{"formula": "monoclinic In5AlP2As4", "sg": "Pm, no. 6", "case": "(001) in-plane biaxial strain of -0.8%", "xc": "PBE0", "calculated E_g (direct) [eV]": 1.525}
{"formula": "tetragonal ordered Zr0.5Hf0.5O2", "sg": "P-4m2, no. 115", "xc": "DFT (PBE)", "calculated E_g (direct) [eV]": 4.376}
{"formula": "rutile stannic oxide", "case": "(001) in-plane biaxial strain of -1.6%", "xc": "revTPSS", "calculated E_g (direct) [eV]": 1.144, "experiment": "unstrained SnO2 (P42/mnm): band gap = 3.62 eV (300 K)"}
{"formula": "antifluorite disodium oxide", "case": "-1.2% strain applied along the [111] axis", "xc": "B3LYP", "calculated E_g (direct) [eV]": 3.715}
{"formula": "tetragonal Ba2ZrPbO6", "sg": "P4/mmm, no. 123", "case": "+1% biaxial strain parallel to (110), zero out-of-plane strain", "xc": "HSE06@PBE", "calculated E_g (direct) [eV]": 2.890}
{"formula": "rhombohedral MnSbS3", "sg": "R-3, no. 148", "case": "(0001) in-plane biaxial strain of -0.8%", "xc": "HSE06 hybrid DFT", "calculated E_g (direct) [eV]": 1.086, "largest local spin magnetic moment μ_spin [μB]": 3.368}
{"formula": "marcasite-type ruthenium diantimonide", "case": "+2% biaxial strain parallel to (001), zero out-of-plane strain", "xc": "TPSS", "remark": "doubtful: the gap is so narrow that the bands may be crossed or inverted", "calculated E_g (direct) [eV]": 0.496, "experiment": "unstrained RuSb2 (orthorhombic marcasite-type, Pnnm): smallest direct gap = 0.79 eV (single crystal, along c, infrared reflectivity)"}
{"formula": "CaHI", "sg": "P63/mmc", "xc": "GW (G0W0 from PBE)", "calculated E_g (direct) [eV]": 5.085}
{"formula": "cubic HfNF", "sg": "F-43m, no. 216", "xc": "GW (G0W0 from LDA)", "calculated E_g (direct) [eV]": 5.665}
{"formula": "trigonal In2Ga3AlN6", "sg": "P3m1, no. 156", "xc": "PBE0@PBE", "calculated E_g (direct) [eV]": 2.474}
{"formula": "trigonal ScB3N4", "sg": "P3m1, no. 156", "xc": "DFT (PBE)", "calculated E_g (direct) [eV]": 1.933}
{"formula": "orthorhombic Al3P2As", "sg": "Imm2, no. 44", "case": "(001) in-plane biaxial strain of +2.4%", "xc": "GW (G0W0 from PBE)", "calculated E_g (direct) [eV]": 2.358}
{"formula": "hexagonal KAs4O6I", "sg": "P6/mmm, no. 191", "xc": "HSEsol", "calculated E_g (direct) [eV]": 4.071}
{"formula": "4H diamond (C)", "sg": "P63/mmc", "case": "+1.6% uniaxial strain along [0001], other dimensions held", "xc": "B3PW91", "calculated E_g (direct) [eV]": 6.914, "experiment": "unstrained C (diamond, Fd-3m): smallest direct gap = 7.12 eV (onset of direct absorption, natural diamond, optical absorption)"}
{"formula": "monoclinic AgInSSe", "sg": "Cc, no. 9", "case": "constrained to the AgGaSSe lattice", "xc": "mBJ", "calculated E_g (direct) [eV]": 1.507}
{"formula": "monoclinic ZnSnO2", "sg": "P21/m, no. 11", "xc": "HSE06@PBE", "calculated E_g (direct) [eV]": 2.190}
{"formula": "rhombohedral AlBiFe2O6", "sg": "R3, no. 146", "case": "-0.75% strain applied along the [0001] axis", "xc": "SCAN", "calculated E_g (direct) [eV]": 1.347}
{"formula": "trigonal ScGe2SbTe5", "sg": "P3m1, no. 156", "xc": "HSE06 hybrid DFT", "calculated E_g (direct) [eV]": 0.626}
{"formula": "monoclinic Hf2ZrGeO8", "sg": "P2, no. 3", "xc": "SCAN", "calculated E_g (direct) [eV]": 4.319}
{"formula": "orthorhombic SnHfSi2O8", "sg": "Imm2, no. 44", "xc": "BLYP", "calculated E_g (direct) [eV]": 2.905}
{"formula": "LuAlO3", "sg": "R3c", "xc": "DFT (PBE)", "calculated E_g (direct) [eV]": 5.479}
{"formula": "tetragonal NaAgS", "sg": "I4/mmm, no. 139", "xc": "r2SCAN meta-GGA", "calculated E_g (direct) [eV]": 2.872}
{"formula": "monoclinic ordered WS0.75Se1.25", "sg": "Cm, no. 8", "case": "Cm-type order, 55% pairs of dissimilar atoms", "xc": "PBE+D3(BJ)", "calculated E_g (direct) [eV]": 1.288}
{"formula": "MgCdIn4O8", "sg": "F-43m", "xc": "HSE06@PBE", "calculated E_g (direct) [eV]": 2.778}
{"formula": "cubic PbTiO3 (lead titanium oxide)", "sg": "Pm-3m, no. 221", "case": "external pressure of 8 GPa", "xc": "DFT (PBEsol)", "calculated E_g (direct) [eV]": 1.519}
{"formula": "tetragonal CaTiO3 (calcium titanium oxide)", "sg": "P4mm, no. 99", "xc": "HSE06 hybrid DFT", "calculated E_g (direct) [eV]": 4.504, "experiment": "CaTiO3 (orthorhombic perovskite, Pnma): smallest direct gap = 3.5 eV (Gamma-Gamma, approximate)"}
{"formula": "beta-silver tetraiodomercurate(II)", "case": "(001) in-plane biaxial strain of -1.2%", "xc": "DFT (PBEsol)", "calculated E_g (direct) [eV]": 1.089, "experiment": "Ag2HgI4 (I-4): band gap = 2.45 eV (nanostructure, diffuse reflectance)"}
{"formula": "tetragonal SnHfO3", "sg": "I4/m, no. 87", "xc": "HSE06@PBE", "calculated E_g (direct) [eV]": 2.413}
{"formula": "rhombohedral Li8HfO6", "sg": "R-3, no. 148", "case": "(0001) in-plane biaxial strain of +3.6%", "xc": "r2SCAN meta-GGA", "calculated E_g (direct) [eV]": 5.913}
{"formula": "GeSiO4", "sg": "P-421m", "case": "on the lattice of SnSiO4", "xc": "TPSS", "calculated E_g (direct) [eV]": 1.086}
{"formula": "cubic AlN (aluminium nitride)", "sg": "Fm-3m, no. 225", "case": "(110) in-plane biaxial strain of -3%", "xc": "RPBE", "calculated E_g (direct) [eV]": 6.054, "experiment": "AlN (F-43m): smallest direct gap = 5.93 eV (film, spectroscopic ellipsometry)"}
{"formula": "Ti2Pt2GeSi", "sg": "R3m", "case": "+2% biaxial strain in the (11-20) plane", "xc": "GLLB-SC", "calculated E_g (direct) [eV]": 1.655}